First-principles data

Crystal  Symmetry  Functional  Remark  E_f [eV atom⁻¹]  measured
YNbO₄  #115  DFT-PBE  -  -2.94  -
CuSn₂ZnO₄  #99  rVV10  -  -1.15  -
Cu3PSb  Pmm2  PET-MAD-S 1.6 (machine-learned potential)  doubtful: it relaxed to a cell whose proportions differ from the given one's by over 8%  0.08  -
ZrTaPd2Si4  Pm  DFT-PBEsol  -  -0.48  -
Ge₂ZrTiO₆  #225  rSCAN  doubtful: it includes the strain energy of another functional's geometry  -2.18  -
InGaBAs₃  #156  SevenNet-0 (machine-learned potential)  -  0.05  -
HgZnS2  P63mc  DFT-PBE  doubtful  -0.42  -
Si9C  Cm  DFT-PBEsol  -  0.10  -
Mn₄Al₆WO₁₆  #82  PBE+U  -  -2.81  -
Cd₃PSb  #25  DFT-PBE  doubtful: it includes the strain energy of another functional's geometry  0.06  -
SrPbHf₂O₆  #123  DFT-PBE  -  -2.97  -
layered perovskite Sr₂RuO₄  #139  DFT (r2SCAN)  doubtful: it includes the strain energy of another functional's geometry  -2.34  -
Al5P2As2Sb  R3m  DFT (LDA)  -  -0.41  -
NaSc₂FeO₆  #148  DFT (r2SCAN)  -  -2.56  -
DyBi₂O₄F  #123  SevenNet-l3i5 (machine-learned potential)  -  -2.20  -
Pt₃NiGe₂Si₂  #6  DFT-PBE  doubtful: it includes the strain energy of another functional's geometry  -0.50  -
Ti₂PdCu  #25  DFT-PBEsol  -  -0.32  -
W₈CoNiSi₂  #89  MACE-MPA-0 (machine-learned potential)  -  -0.10  -
GeTe  P63/mmc  PW91  -  -0.02  GeTe (R3m): formation enthalpy = -7.8 kcal/mol (298 K)
SiCO4  P63mc  SevenNet-0+D3(BJ) (machine-learned potential)  -  -1.74  -
Ba₂CeMoS₆  #123  PET-OMat-S (machine-learned potential)  -  -1.40  -
ordered InAs₀.₇₅P₀.₂₅  #215  DFT-PBE  -  -0.24  -
Pd3Ir3GeSi2  P-6  RPBE  doubtful: it includes the strain energy of another functional's geometry  -0.39  -
KMn₂Se₂O₁₀  #12  PBE+U  -  -1.51  -
ordered Ta₀.₅Nb₀.₅  #65  PBE+SOC  -  0.00  -
TiIrNi₂Si₄  #6  DFT-PBEsol  -  -0.54  -
TiZr₂NbSi₄  #47  optB86b-vdW  doubtful: it includes the strain energy of another functional's geometry  -0.49  -
AgInTe₂  #166  DFT-PBEsol  -  -0.17  AgInTe2 (I-42d): formation enthalpy = -115 kJ/mol (at 298 K, by electromotive force measurements)
HfIr₂NiSi₄  #6  DFT (LDA)  doubtful: it includes the strain energy of another functional's geometry  -0.55  -
TiIrO₄  #47  MACE-MPA-0 (machine-learned potential)  -  -1.98  -
SbB₅P₆  #38  PBE+D2  doubtful: it includes the strain energy of another functional's geometry  0.45  -
Nb₂O₅  #55  MACE-MPA-0 (machine-learned potential)  -  -2.66  Nb2O5 (phase not stated): formation enthalpy = -463.2 kcal/mol (298 K)